First-principles data

- Mg3PAs [Pmm2]: PBEsol compression modulus 51 GPa
- PbHfO3 [Amm2]: PBE E − E(Pm-3m) -26.86 meV atom⁻¹
- CaTiO2S [P4/mmm]: MACE-MPA-0 (machine-learned potential) C44 44.35 GPa, Hill-averaged Poisson ratio 0.258, polycrystalline longitudinal sound velocity 8.052 km s⁻¹, transverse elastic wave velocity in the polycrystal 4.597 km s⁻¹, Debye temperature (elastic) 619.0 K
- zinc-blende ZnSe [F-43m]: HSE06@PBE calculated minimum direct band gap 2.392 eV [measured: band gap 2.7 eV (zincblende, 298 K)]
- indium aluminum arsenide In2AlAs3 [I-4m2]: PET-MAD-S 1.6 (machine-learned potential) formation energy per atom -0.45 eV per atom
- chromium nickel telluride CrNiTe2 [P-3m1]: PBE total magnetic moment per atom 0.66 Bohr magnetons per atom
- Au3Bi2PS6 [P-3m1]: SevenNet-l3i5 (machine-learned potential) formation energy per atom 0.08 eV per atom
- W2Mo2S7Se, ultrathin sheet: PBE calculated bandgap energy 1.65 eV
- vacancy-ordered double perovskite cesium hafnium iodide: HSE06@PBE calculated minimum direct band gap 3.181 eV
- 2H-silicon carbide, wurtzite starting geometry: GFN1-xTB (tight binding) total energy with respect to the P63mc structure (form 1) 19.63 meV atom⁻¹
- aluminum lutetium oxide AlLuO3 [P3m1]: PBEsol (remark: without LO-TO splitting) ω_max(Γ) 747 1/cm
- In4P2AsSb [P-4m2], biaxially strained by -0.75% in the (001) plane: PBE+D3(BJ) lowest Γ-point phonon frequency excluding acoustic modes (imaginary reported as negative) 48.40 1/cm
- VPtS2Se2 [C2/m], under uniaxial strain of +3% in the [001] direction: optB88-vdW electronic DOS in a window of about ±0.2 eV centered on the Fermi energy 0.402 states/eV per atom, electron spin polarization in an energy window around EF 61.56 %, maximum site-projected spin moment 1.272 μB
- BAl3N4 [P-43m]: LAK formation energy per atom -1.28 eV per atom
- ZrMoSi4 [P2], +0.8% uniaxial strain along [001]: SevenNet-l3i5 (machine-learned potential) atomic volume 15.1 Å³ per atom
- fluorite-type cobalt disilicide, biaxially strained by -1.5% in the (111) plane: LDA electronic DOS in a window of about ±0.2 eV centered on the Fermi energy 0.328 states/eV per atom, average Fermi velocity 7.684 10⁵ m/s, strain energy Es 6.770 meV atom⁻¹, direction-averaged in-plane stress σip (positive for tension) -5.724 GPa
- Sr2NbSnO6 [P4/mmm]: LDA atomic volume 13.0 Å³ per atom
- ScB5N6 [P-62m]: HSE06 calculated bandgap energy 3.76 eV
- indium gold sulfide In3Au5S4 [C2/m]: MACE-MPA-0 (machine-learned potential) (remark: doubtful: it relaxed to a cell whose proportions differ from the given one's by over 8%) G_VRH 6.11 GPa, aggregate Young's modulus Y (VRH) 17.07 GPa
- Cr2SbTe [P-6m2], biaxially strained by +1.2% in the (0001) plane: LDA total magnetic moment per atom 1.63 Bohr magnetons per atom
- Ir4GeSi3 [R3]: PBE mass density 13.82 g/cc, mean nearest-neighbor separation 2.495 Å, a 6.778 Å, c 8.389 Å, Ir-site bond length averaged over the 13 nearest neighbours 2.771 Å
- rutile tungsten dioxide: r2SCAN electronic DOS in a window of about ±0.2 eV centered on the Fermi energy 0.268 states/eV per atom
- magnesium sulfide MgS2 [R-3m], initial space group R-3m: GW (G0W0 from PBE) calculated bandgap energy 2.33 eV
- tetragonal PbTiO3 [P4mm], +3% uniaxial strain along [110]: PBE calculated minimum direct band gap 1.765 eV
- indium gallium oxide InGa3O6 [R-3]: PBEsol atomic volume 10.5 Å³ per atom
- bismuth indium nickel oxide BiInNi2O6 [R3]: PBEsol formation energy per atom -1.11 eV per atom
- Y2GeSiO7 [Cm]: r2SCAN (remark: doubtful) hole eff. mass (directional harmonic avg.) 2.827 m0
- PbSc2B2O7 [R32], +2% uniaxial strain along [0001]: PBEsol calculated minimum direct band gap 4.188 eV
- In2Te5 [I4/m]: PBEsol hole eff. mass (directional harmonic avg.) 0.282 m0, G_VRH 15.46 GPa, aggregate Young's modulus Y (VRH) 36.99 GPa, C11 43.36 GPa, C12 4.29 GPa
- MnP-type iridium monosilicide: PBE lowest Γ-point phonon frequency excluding acoustic modes (imaginary reported as negative) 81.51 1/cm
- rocksalt zirconium nitride [Fm-3m]: LDA formation energy per atom -2.20 eV per atom [measured: formation enthalpy -365.3 kJ/mol, or -1.893 eV/atom (298 K, NIST-JANAF thermochemical tables)]
- NaLiSb2Se4 [Pmm2]: PET-OMAD-S (machine-learned potential) atomic volume 24.0 Å³ per atom